{"compound": "CuCs3S", "space_group": "P63/mmc", "method": "r2SCAN", "volume [Å³ per atom]": 53.6}
{"compound": "Janus SnSSe", "space_group": "P3m1", "method": "MACE-MPA-0+D3(BJ) (machine-learned potential)", "elastic constant C44 [GPa]": 9.24}
{"compound": "titanium disulfide", "space_group": "P-3m1", "system": "+1.5% equibiaxial strain in (0001)", "method": "PBE+D3(BJ)", "lattice constant a [Å]": 3.412, "lattice constant c [Å]": 5.467, "density [g/cm³]": 3.374, "mean distance to the nearest neighbour [Å]": 2.422, "shortest distance from Ti to its first shell of neighbours [Å]": 2.422, "longest distance from Ti to its first shell of neighbours [Å]": 2.422, "experiment": "unstrained TiS2 (P-3m1): a = 3.411 Å (powder X-ray diffraction), density 3.21 g/cm³ (polycrystal)"}
{"compound": "Ni6CoMn", "space_group": "P4/mmm", "system": "+1.6% biaxial strain in (001), no Poisson relaxation", "method": "optB88-vdW", "density of states at the Fermi level [states/eV per atom]": 1.245, "spin polarisation near the Fermi level [%]": -62.95, "largest spin moment on one atom [μB]": 3.312}
{"compound": "NbTaO5", "space_group": "Pmc21", "system": "-1.5% equibiaxial strain in (001)", "method": "r2SCAN", "volume [Å³ per atom]": 16.7}
{"compound": "Cu2TeSe", "space_group": "P-6m2", "method": "HSE06", "calculated band gap [eV]": 0.00}
{"compound": "GeSn2N4", "space_group": "Pm", "method": "PBEsol", "remark": "doubtful", "hole mass (harmonic mean over directions) [m_e]": 1.984}
{"compound": "SnSeTe", "space_group": "P3m1", "system": "lattice parameters set to PtSeTe values", "method": "rev-vdW-DF2", "elastic constant C13 [GPa]": 121.4, "elastic constant C33 [GPa]": 139.5, "elastic constant C44 [GPa]": 36.02, "Poisson's ratio (Hill average)": 0.430}
{"compound": "LiAgO", "space_group": "P4/mmm", "method": "PBEsol", "lowest optical phonon at the zone centre (negative if imaginary) [cm⁻¹]": 46.64}
{"compound": "BAl3As4", "space_group": "Amm2", "system": "Imm2 site ordering", "method": "PW91", "calculated band gap [eV]": 0.54}
{"compound": "AgHf2", "space_group": "I4/mmm", "system": "at a pressure of 1.5 GPa", "method": "rev-vdW-DF2", "density of states within about 0.2 eV of the Fermi level [states/eV per atom]": 0.413, "mean Fermi velocity [10⁵ m/s]": 4.624}
{"compound": "CrOCl", "system": "sheet", "method": "BLYP", "ionization potential [eV]": 5.59}